DFT results

| Formula | Symmetry | Case | measured | Method | Volume [Å³ per atom] |
|---|---|---|---|---|---|
| tetragonal La₂Pd₂O₅ | P4₂/m | - | volume = 14.05 Å³/atom (diffraction) | PBEsol | 13.7 |
| CaF2 | Fm-3m | - | volume = 13.59 Å³/atom (diffraction) | LDA | 12.5 |
| Hf2Ru | P4/mmm | - | - | N12 | 18.1 |
| trigonal TaNb₂MoP₄ | P3m1 | - | - | r2SCAN | 15.5 |
| trigonal Ga₃AlP₂Sb₂ | P3m1 | - | - | MS-PBEl | 24.8 |
| ZrTi2Co6Ge3 | Immm | - | - | PBEsol | 12.5 |
| CaPd2P4 | I4/mmm | - | - | PET-OMat-S (machine-learned potential) | 19.2 |
| orthorhombic Sc₃As₂S | Immm | - | - | LDA | 18.5 |
| orthorhombic InAl₃N₃P | Amm2 | - | - | AM05 | 13.7 |
| monoclinic Pb₅SnTe₆ | C2/m | under biaxial strain of +0.75% in the (100) plane | - | PBEsol | 33.3 |
| orthorhombic SnGeAs₂Se₂ | Pnna | - | - | LDA | 25.7 |
| rhombohedral SrCaNI | R3m | - | - | PET-MAD-S 1.6 (machine-learned potential) | 24.9 |